Simulation summary

* Be11NiSe12 (space group No. 43): HSEsol formation energy -0.46 eV/atom
* Co4PdGa2Al3 (space group No. 123), neutral V_Ga center, μ_Ga at the Ga-rich limit: DFT-r2SCAN formation energy 1.28 eV
* Be8Ge8P15N(221) surface (space group No. 1): DFT-r2SCAN surface energy 1.07 J/m2
* LiAlAs4 (space group No. 22): DFT-HSE06 calculated band gap 1.67 eV
* Li2HfN2 (space group No. 186): DFT-r2SCAN density 7.27 g/cm³, cohesive energy 5.14 eV/atom
* Mn4(OH)9F7·H2O (space group No. 1): DFT-HSE06 calculated band gap 2.61 eV
* Pt2Sb3Te (space group No. 7): r2SCAN+rVV10 density 10.56 g/cm³, energy above competing phases 28 meV/atom, cohesive energy 4.33 eV/atom, states at Fermi level 0.38 per eV per atom
* Mg3Al4As6S8Br2 (space group No. 164): r2SCAN+rVV10 shear modulus 20 GPa, Young's modulus 50 GPa
* Cs3Cu2Cl5 (space group No. 62): DFT-r2SCAN density 3.64 g/cm³, energy above competing phases -3 meV/atom, cohesive energy 3.25 eV/atom
* Li2NbO3(001) surface (space group No. 71): DFT-r2SCAN work function 2.70 eV
* AlO(OH) (space group No. 186): r2SCAN+rVV10 shear modulus 67 GPa, Young's modulus 172 GPa [expt.: AlO(OH) (Pmn21): shear modulus 145.2 GPa (single crystal, Brillouin scattering)]
* Cd3ZnTe2Se2 (space group Pmn21): r2SCAN+rVV10 bulk modulus 50 GPa
* NaFe2SbO4(SO4)2 (space group No. 2): r2SCAN+rVV10 formation energy -1.57 eV/atom
* ZrNbTe4 (space group No. 63): a learned potential, on a structure that the potential relaxed and DFT didn't volume by a learned potential, on a structure that it relaxed and DFT didn't 27.94 Å³ per atom, formation energy by a learned potential, on a structure that it relaxed and DFT didn't -0.727 eV per atom, energy above rivals by a learned potential, on a structure that it relaxed and DFT didn't 68 meV per atom
* PrLuO3 perovskite: r2SCAN+rVV10 volume 14.4 Å³/atom
* Pt3Ga2Te2 (space group No. 166): DFT-PBEsol volume 19.0 Å³/atom
* CoTe3 (space group No. 14): r2SCAN+rVV10 magnetic moment 0.00 μB/atom
* Cs2HgCl4 (space group Pnma): r2SCAN+rVV10 formation energy -1.73 eV/atom
* NbGeSb (space group No. 129): DFT-r2SCAN shear modulus 92 GPa, Young's modulus 224 GPa
* ScTi5N4(111) surface (space group No. 2): DFT-PBEsol surface energy 1.79 J/m2
* Hf4Ta12InSe7 (space group No. 99): r2SCAN+rVV10 shear modulus 57 GPa, Young's modulus 142 GPa
* Nb3V (space group No. 225): r2SCAN+rVV10 bulk modulus 160 GPa
* alpha-Fe2O3 (space group R-3c): the RPA on formation and cohesion (on r2SCAN's orbitals) (remark: from ferromagnetic bcc Fe and O2 molecules) formation energy by the RPA -1.71 eV per atom [expt.: formation enthalpy -824.2 kJ/mol (α, 298 K)]
* Cs5SbO5 (space group Pna21): DFT-HSE06 calculated band gap 2.30 eV
* PbLu5Y6O18 (space group No. 6), temperature: 1600: PET-MAD, by classical dynamics mean linear thermal expansion from 300 K to 1600 K in dynamics under a universal potential 11.6 10⁻⁶/K
* AgInGe2O6 (space group No. 15): DFT-HSE06 magnetic moment 0.00 μB/atom
* ScTi2N3 (space group No. 71): DFT-r2SCAN bulk modulus 266 GPa
* Ba7Zn2In4Sn6Br2 (space group No. 166), face: (1 0 13): r2SCAN+rVV10 mean surface energy of the equilibrium shape 0.30 J/m², share of the equilibrium shape on its main form of face 73 %, flatness of the equilibrium shape 4.75, elongation of the equilibrium shape 1, formation energy of a 5 nm particle -0.806 eV per atom, share of the equilibrium shape on {1 0 13} 0.00 %
* Cu4Zn2InO8 (space group I4/mmm): DFT-r2SCAN volume 13.1 Å³/atom
* Zr4W3Re5(213) surface (space group No. 38): DFT-r2SCAN surface energy 3.04 J/m2
* RbKSi2 (space group P-42c): DFT-HSE06 calculated least direct gap 1.89 eV
* Ti4Ag4SiC2 (space group No. 194), NM calculation: DFT-r2SCAN volume 14.6 Å³/atom